First-principles data

## RuPdNi2Ge4 (space group Pm)
DFT-LDA results
density ρ: 9.207 g cm⁻³
mean nearest-neighbour (NN) spacing: 2.368 Å
unit-cell parameter a: 5.548 Å
lattice parameter b: 3.220 Å
cell length c: 6.213 Å
β (conventional cell): 90.64 deg

## W2MoS9 (space group Cmmm), at 1 GPa
GGA-PBEsol results
average volume per atom: 26.9 Å³ per atom

## open-framework Si (Si24) (space group Cmcm)
GGA-PBE results
average volume per atom: 22.0 Å³ per atom
experimental value: Si (Fd-3m): volume = 20.02 Å³/atom (diffraction)

## NaPO3 (space group R3m)
rev-vdW-DF2 results
remark: doubtful: the cell is unstable against strain in DFT
single-crystal elastic constant C11: 41.07 GPa
single-crystal elastic constant C12: 20.23 GPa
single-crystal elastic constant C13: 0.73 GPa
single-crystal elastic constant C33: 33.23 GPa
single-crystal elastic constant C44: -7.92 GPa

## LiI (space group P6_3mc), -2.25% biaxial strain in the (0001) plane
GW (G0W0 from PBE) results
calculated energy band gap: 6.37 eV
experimental value: LiI (P63mc): optical gap = 6.12 eV (film, exciton spectrum)

## YAlGa2N4 (space group Pm)
PW91 results
average volume per atom: 13.0 Å³ per atom

## Ge2BiSbTe5 (space group Cm)
GGA-PBEsol results
average volume per atom: 30.5 Å³ per atom

## YSc4InN6 (space group Cm)
PET-OMat-S (machine-learned potential) results
VRH shear modulus G: 118.7 GPa
Young's modulus (Voigt–Reuss–Hill average): 291.7 GPa
VRH Poisson's ratio: 0.228
longitudinal wave velocity of the polycrystalline aggregate: 8.014 km s⁻¹
transverse acoustic velocity vT in polycrystalline form: 4.756 km s⁻¹
Debye temperature from elastic constants: 678.8 K

## L21-TiNi2Al
GGA-PBEsol results
DOS within ~0.2 eV of EF: 0.849 states/eV per atom
mean Fermi velocity ⟨vF⟩: 2.917 10⁵ m/s

## HfZrO4 (space group Pc), -3% biaxial strain in the (001) plane
GGA-PBEsol results
remark: doubtful
hole effective mass (harmonic mean over directions): 1.335 m_0

## BaTe3 (space group P-42_1m), -1.2% uniaxial strain along [100]
HSE06@PBE results
calculated energy band gap: 1.10 eV

## AlNbO4 (space group P21/c), at 6 GPa
HSE06@PBE results
calculated direct gap Eg,dir: 4.283 eV